First-principles data

crystal  symmetry  system  functional  remark  result  measured
cubic BaZrO3  Pm-3m  +1.6% uniaxial strain along [111]  LDA  -  static permittivity 58.2  unstrained BaZrO3 (Pm-3m): static permittivity = 43 (ceramic, at 1 MHz)
Co3Pd2  No. 12  -  GGA-PBEsol  -  density of states within about 0.2 eV of the Fermi level 0.949 states/eV per atom; spin polarisation near the Fermi level -71.39 %; largest spin moment on one atom 1.815 μB  -
CaMgOS  No. 8  -  MACE-MPA-0+D3(BJ) (machine-learned potential)  -  energy of formation -2.31 eV per atom  -
Mg2SnSiN4  No. 5  under 12 GPa pressure  GGA-PBE  -  mean electron mass 0.28 electron masses  -
Mn4GaAlC4  C2/m  -  GGA-PBE  not the ground state  energy of formation 0.28 eV per atom  -
K2TaNbO6  No. 123  -  LDA  doubtful  hole mass (harmonic mean over directions) 1.418 m_e  -
Al2NP  No. 156  biaxial ε∥ = -1.2%, (10-10) plane  GGA-PBEsol  -  volume 14.7 Å³ per atom  -
Ga3AsSb2  No. 119  using the In3AsSb2 cell parameters  MACE-MPA-0 (machine-learned potential)  without LO-TO splitting  top optical phonon 175 cm⁻¹  -
VPbS2  No. 194  -  PET-OMAD-S (machine-learned potential)  -  energy of formation -0.84 eV per atom  -
ScYGa2N4  No. 6  -  PET-OMat-S (machine-learned potential)  without LO-TO splitting  top optical phonon 655 cm⁻¹  -
Hf2Ta3V2C7  No. 160  -  MACE-MPA-0 (machine-learned potential)  -  energy of formation -0.68 eV per atom  -
Cu2TlTe2  No. 139  using the Cu2TlSe2 cell parameters  revPBE  -  calculated band gap 0.00 eV  -
LiSr2CoN2  No. 136  non-spin-polarized  GGA-PBE  -  lattice constant a 5.348 Å; lattice constant c 7.432 Å; density 4.205 g/cm³; mean distance to the nearest neighbour 2.105 Å  LiSr2CoN2 (P42/mnm): a = 5.424, c = 7.307 Å (single crystal, 293 K, single-crystal X-ray diffraction)
GaAlBi2  No. 115  uniaxially strained by +2% along [001]  GGA-PBE  -  volume 33.7 Å³ per atom  -
CaPbSn2O6  No. 123  -  GGA-PBE  -  mean electron mass 0.23 electron masses  -
GaAlN2  No. 160  biaxial ε∥ = +3%, (0001) plane  GGA-PBE  -  mean electron mass 0.19 electron masses  -
Fe6SnGe2Si3  P3m1  +3.6% uniaxial strain along [0001], other dimensions held  SevenNet-0 (machine-learned potential)  -  energy relative to the unstrained cell 13.05 meV/atom; uniaxial stress, positive in tension 8.108 GPa  -
L10 NiCu  -  ε_biax = +4.5% in the (100) plane, all other strains zero  GGA-PBE  doubtful  density of states within about 0.2 eV of the Fermi level 1.309 states/eV per atom; mean in-plane stress, positive in tension 14.06 GPa  -
BaSrHfTiO6  P4/nmm  -2.25% biaxial strain in the (001) plane, other dimensions held  r²SCAN  doubtful  hole mass (harmonic mean over directions) 1.335 m_e  -
LaLuO3  No. 156  -  GGA-PBEsol  -  calculated smallest direct gap 4.343 eV  LaLuO3 (Pnma): optical gap = 5.6 eV (at an unstated temperature, on a single crystal)
cubic In2Ge2O7  -  biaxial ε∥ = +0.5%, (110) plane  r²SCAN  -  mean electron mass 0.22 electron masses  -
α-PbO2-type TiO2  -  biaxial ε∥ = -1.2%, (010) plane  GGA-PBEsol  -  volume 10.0 Å³ per atom  unstrained TiO2 (P42/mnm): volume = 10.39 Å³/atom (300 K, diffraction)
CuCoS2  No. 187  -  PBE+D3(BJ)  -  net moment 0.43 μB per atom  -
InGaP2  No. 156  uniaxial strain ∥ [0001]: +2%, transverse dimensions constant  GGA-PBEsol  -  calculated band gap 0.50 eV  unstrained InGaP2 (phase not stated): band gap = 1.8 eV